First-principles data

| compound | symmetry | system | measured | functional | result |
|---|---|---|---|---|---|
| mercury(II) sulfide | P3m1 | - | HgS (F-43m): volume = 25.05 Å³/atom (diffraction) | PET-OMat-S (machine-learned potential) | volume per atom 27.0 Å³/atom |
| manganese zirconium oxide MnZrO3 | R3c | - | - | DFT (LDA) | magnetization M 0.00 Bohr magnetons per atom |
| PdGaBr6 | P-1 | - | - | DFT-PBEsol | formation energy from the elements -0.56 eV/atom |
| Fe2Pt3Pd7 intermetallic | C2/m | - | - | DFT-HSE06 | volume per atom 14.7 Å³/atom |
| tristrontium tungstate | Fm-3m | - | - | mBJ | electron effective mass m* 1.05 m_0 |
| cesium rubidium thallium iodide Cs2RbTl3I6 | C2/m | biaxial ε∥ = -2.4%, (001) plane | - | DFT-PBEsol | volume per atom 46.0 Å³/atom |
| Cd2GeSiN4 | I-42m | +1.5% biaxial strain in the (001) plane | - | MS-B86bl | hole effective mass (harmonic mean over directions) 1.533 m_0 |
| Sn3STe2 | Cm | - | - | PET-OMat-S (machine-learned potential) | volume per atom 30.5 Å³/atom |